crystal & space group & system & functional & result & measured \\
\hline
O11 Ti3 V2 & C2, #5 & - & r2SCAN+U & shear modulus 60 GPa; modulus of elasticity 161 GPa & - \\
monoclinic indium orthovanadate & C2/m, #12 & - & r²SCAN & net magnetization 0.00 μ_B/atom & - \\
Hg1 O12 Pb3 Ti4 & I4mm, #107 & - & r²SCAN & ρ 7.78 g/cm³; decomposition energy (negative if stable) 33 meV per atom; cohesion energy 5.50 eV atom⁻¹ & - \\
Ge10 Se3 & Im3̄, #204 & - & HSE06 & calculated Eg^dir 1.12 eV; calculated band gap with SOC 0.95 eV & - \\
δ-titanium(II) hydride(110) surface & - & - & r²SCAN & surface energy per unit area 1.58 J m-2 & - \\
Mo1 Si1 V2(100) surface & P4₂/mmc, #131 & - & r²SCAN & surface energy per unit area 2.90 J m-2 & - \\
Al3 H2 O6 Pd1 & P3̄m1, #164 & - & r²SCAN & shear modulus 89 GPa; modulus of elasticity 234 GPa & - \\
germanium(II) selenide & P2₁3, #198 & - & HSE06 & calculated band-gap energy 1.62 eV & GeSe (orthorhombic, Pnma): band gap = 1.14 eV (single crystal) \\
Sc3Zr5N8 & R-3m & - & LDA & net magnetization 0.00 μ_B/atom & - \\
Mn2 O6 Ti1 & P4₂/mnm, #136 & - & r2SCAN+U & shear modulus 123 GPa; modulus of elasticity 314 GPa & - \\
Al1 B1 Be1 & F4̄3m, #216 & - & HSE06 & minimum direct CB1–CB2 splitting near the CBM (HSE06, up to 5 eV) 1.19 eV & - \\
silver aluminum ditelluride & P4̄m2, #115 & - & r2SCAN+rVV10 & incompressibility 51 GPa & - \\
dimagnesium diphosphate & Fdd2, #43 & spin-paired calculation & r2SCAN+U & formation enthalpy -2.85 eV atom⁻¹ & - \\
rhombohedral lanthanum oxide fluoride & R3̄m, #166 & - & r²SCAN & ρ 6.04 g/cm³; decomposition energy (negative if stable) -58 meV per atom; cohesion energy 6.71 eV atom⁻¹ & LaOF (CaF2 type, Fm-3m): density = 6 g/cm³ (X-ray density from lattice constants, X-ray diffraction) \\
Ir4 Ni1 Os1 Sb6 Ta3 Y3 & Pmm2, #25 & - & r²SCAN & shear modulus 69 GPa; modulus of elasticity 179 GPa & - \\
Al1 Be4 Cu1 & F4̄3m, #216 & - & PBEsol & resistivity of a square wire of width 8 nm at 300 K 29.2 uOhm cm & - \\